DFT results

formula & space group & system & theory & result & experiment \\
\hline
Ga3AlBP5 & R3m & - & TM & average electron effective mass 0.23 m₀ & - \\
tetragonal NaIn$_3$As$_2$Te$_2$ & P$\bar{4}$m2, #115 & - & HSE06 & calculated band-gap energy 0.95 eV & - \\
rhombohedral Mg$_2$CdZnS$_4$ & R3m, #160 & - & PET-OMAD-S (machine-learned potential) & bulk modulus 78 GPa & - \\
Ag10InSn & C2/m & - & PET-OMAD-S (machine-learned potential) & modulus of rigidity (Hill average) 28.65 GPa; Hill-averaged Young's modulus 78.43 GPa; highest zone-center phonon frequency of the computed cell 169.8 cm⁻¹; ΔE$_{mix}$ vs. Cmmm Ag$_5$Sn and Cmmm Ag$_5$In 1.310 meV/atom; Poisson's ratio (Hill) 0.369; longitudinal sound velocity v$_l$ (polycrystalline) 3.642 km s⁻¹ & - \\
hexagonal YSeF & P$\bar{6}$m2, #187 & - & PET-MAD-S 1.6+D3(BJ) (machine-learned potential) & volume per atom 18.1 A^3/atom & YSeF (Pnma): volume 21.28 Å³/atom (diffraction) \\
cubic Mn$_2$CoGa & F$\bar{4}$3m, #216 & biaxially strained by +1.2% in the (001) plane & rSCAN & magnetic moment per atom 1.99 μ_B/atom & unstrained Mn2CoGa (F-43m): saturation moment per atom 0.495 μB (polycrystal, 5 K, SQUID) \\
orthorhombic Ir$_2$PdLi$_3$ & Cmmm, #65 & - & SevenNet-0 (machine-learned potential) & lowest Γ-point phonon frequency excluding acoustic modes (imaginary reported as negative) 31.49 cm⁻¹ & - \\
monoclinic InGaAlVAs$_4$ & Pm, #6 & ε_[100] = +0.8%, uniaxial & PBEsol+DMFT & long-time d-shell moment in the paramagnet (maximum over sites) 2.213 μ_B; largest equal-time local magnetic moment of any d shell 2.578 μ_B & - \\